Q: What does HSE06 hybrid DFT give for PdS2 in No. 61 (on the lattice of PdSe2)?
A: The theoretical bandgap energy is 0.00 eV.
In experiments on unstrained PdS2 (Pbca), the band gap is 0.7 eV.